DFT results

Pd2CuSn (No. 187) was studied in PET-MAD-S 1.6 (machine-learned potential), where its formation enthalpy equals -0.13 eV per atom.
cubic SrRuO3 (Pm-3m) (at 2.5 GPa) was studied in DFT (r2SCAN), where its density of states within about 0.2 eV of the Fermi energy equals 0.236 states/eV per atom, its spin polarization near EF equals -63.82 % and its highest spin moment of any atom equals 1.493 μ_B. Experiment gives SrRuO3 (Pnma) at ambient pressure an ordered moment of 1.4 μB (for Ru, neutron powder diffraction).
ordered W0.5Mo0.5 (No. 12) (+0.5% [010] uniaxial strain) was studied in PET-OMAD-S (machine-learned potential), where its E_strain equals 0.305 meV per atom and its longitudinal stress in uniaxial tension (+) or compression (−) equals 1.313 GPa.
Within DFT-PBEsol, a 2D slab of W2MoS4Se2 (+1.5% equibiaxial in-plane strain) (remark: doubtful) is found to have a valence band maximum below the vacuum level of 5.88 eV.